formula, symmetry, system, functional, remark, result, experiment
In₂PN, "P3m1, No. 156", -, DFT-PBEsol, -, formation energy 0.05 eV/atom, -
Nb8Au, I4/mmm, -, GFN1-xTB (tight binding), without LO-TO splitting, highest zone-center phonon 199 cm-1, -
SnTeSe, "Pmn2₁, No. 31", -, DFT-r2SCAN, -, formation energy -0.14 eV/atom, -
W, Pm-3n, -1.2% biaxial strain in the (110) plane, EAM (force field), -, volume 15.0 Å³/atom, unstrained W (Pm-3n): volume 16.42 Å³/atom (diffraction)
HfZrSn, "P4/nmm, No. 129", -, BEEF-vdW, -, formation energy -0.35 eV/atom, -
Fe2AlSi, P4/mmm, -, DFT-r2SCAN, -, volume 10.8 Å³/atom, -
Mg₃Cu₂, "P-3m1, No. 164", -, PET-MAD-S 1.6 (machine-learned potential), -, bulk modulus 57 GPa, -
CoNi₂Ga, "P4/mmm, No. 123", -, LAK, -, density of states within about 0.2 eV of the Fermi level 0.562 states/eV per atom; mean Fermi velocity 3.322 10⁵ m/s; spin polarisation near the Fermi level -37.66 %; largest spin moment on one atom 1.893 μB, -
MgIn₂Se₄ (magnesium indium selenide), "I422, No. 97", -, r2SCAN+D3(BJ), -, computed smallest direct gap 0.565 eV, -
Zr₂S₄Br₃Cl, "P1, No. 1", -, rVV10, -, lowest optical phonon at the zone centre (negative if imaginary) 67.90 cm⁻¹, -
Ca₂ZnO₃, "Immm, No. 71", -, DFT-PBEsol, -, hole mass (harmonic mean over directions) 1.784 m_e; shear modulus (Hill average) 54.59 GPa; Young's modulus (Hill average) 141.4 GPa; Poisson's ratio (Hill average) 0.295; longitudinal speed of sound in a polycrystal 6.661 km/s, -
ScZrTaO₆, "P4₂nm, No. 102", biaxially strained by -1.2% in the (001) plane, DFT-HSE06, -, lowest optical phonon at the zone centre (negative if imaginary) 69.71 cm⁻¹, -
V₄Fe₃W, "Im-3m, No. 229", -, PET-OMat-S (machine-learned potential), -, shear modulus (Hill average) 91.86 GPa; Young's modulus (Hill average) 239.6 GPa; highest zone-centre vibration of the computed cell 313.0 cm⁻¹; energy of mixing from VW and VFe in the Pm-3m structure 18.82 meV/atom; Poisson's ratio (Hill average) 0.304; longitudinal speed of sound in a polycrystal 5.998 km/s, -
NaTl₃Br₄, "Cmmm, No. 65", uniaxial strain ∥ [010]: +2%, DFT-PBEsol, -, lowest optical phonon at the zone centre (negative if imaginary) 23.74 cm⁻¹; mean electronic relative permittivity 4.713; long-wavelength refractive index (mean over directions) 2.171, -
MoW3O12, P1, -, DFT-HSE06, -, formation energy -2.06 eV/atom, -
SrCaNi₂Si₂, "P4mm, No. 99", -, DFT-r2SCAN, -, lattice constant a 4.093 Å; lattice constant c 7.117 Å; density 4.197 g/cm³; mean distance to the nearest neighbour 2.570 Å; mean distance from Sr to its 8 nearest neighbours 3.162 Å, -
CsAgPo, "P4/nmm, No. 129", -, SOGGA, -, volume 35.7 Å³/atom, -
Ta5V, Cmmm, -, HISS, -, bulk modulus 208 GPa, -
Cu3Au-type MnZn₃, -, -, OFR2, not the ground state, volume 13.2 Å³/atom, volume 14.38 Å³/atom (diffraction)
ZrPtGa, "P6₃/mmc, No. 194", -, DFT-HSE06, -, formation energy -1.06 eV/atom, -
InGa₃P₃Sb, "P3m1, No. 156", biaxially strained by +0.8% in the (11-20) plane, DFT-r2SCAN, -, lowest optical phonon at the zone centre (negative if imaginary) 45.28 cm⁻¹, -
SbAs₃S₂Se₄, "Cm, No. 8", -, HSE06+D3(BJ), doubtful, hole mass (harmonic mean over directions) 0.264 m_e, -
SrLaFe₂O₆, "Fm-3m, No. 225", -, M06-SX, -, largest spin moment on one atom 4.067 μB, -
LiMgAgTe₂, "I-4m2, No. 119", -, DFT-PBEsol, -, electron effective mass 0.13 m_e, -